{"compound": "SrPb2Cd2S3F4", "space_group": "C2", "system": "(110) surface", "method": "r2SCAN meta-GGA", "surface energy [J m-2]": 0.46}
{"compound": "HfPd5Sb2", "space_group": "I4/mmm", "system": "(001) surface", "method": "r2SCAN meta-GGA", "surface energy [J m-2]": 0.13}
{"compound": "orthorhombic IrSi", "experiment": "volume 13.99 Å³/atom (diffraction)", "method": "r2SCAN+rVV10", "cell volume per atom [Å³/atom]": 14.0}
{"compound": "NaLiTe", "space_group": "Pnma", "method": "r2SCAN, over all directions", "me* [m_e]": 0.24}
{"compound": "Ba4AuAsS3", "space_group": "P63/mmc", "method": "r2SCAN meta-GGA", "cell volume per atom [Å³/atom]": 31.3}
{"compound": "Li2NiAl", "space_group": "F-43m", "method": "r2SCAN meta-GGA", "net magnetic moment μ [Bohr magnetons per atom]": 0.00}
{"compound": "Pb2SeF2", "space_group": "I4/mmm", "method": "r2SCAN+rVV10", "theoretical density [g/cc]": 8.69, "cohesion energy [eV/atom]": 3.89}
{"compound": "Zn11Se10Cl2", "space_group": "P-4m2", "method": "HSE06 hybrid DFT", "calculated smallest direct band-gap energy Eg,dir [eV]": 2.60}
{"compound": "RhPdAuIn2", "space_group": "Cmmm", "method": "r2SCAN+rVV10", "formation energy [eV/atom]": -0.40}
{"compound": "Cs2SnF4", "space_group": "Aea2", "system": "no spin", "method": "r2SCAN meta-GGA", "theoretical density [g/cc]": 4.30, "cohesion energy [eV/atom]": 3.89}
{"compound": "NaPd2Si2", "space_group": "I4/mmm", "method": "r2SCAN meta-GGA", "formation energy [eV/atom]": -0.49}
{"compound": "Cu2BeSnS4", "space_group": "I-4", "method": "an optimally tuned hybrid (PBE-based, with a spin-orbit correction)", "calculated Eg^dir − Eg (optimally tuned hybrid) [eV]": 0.00}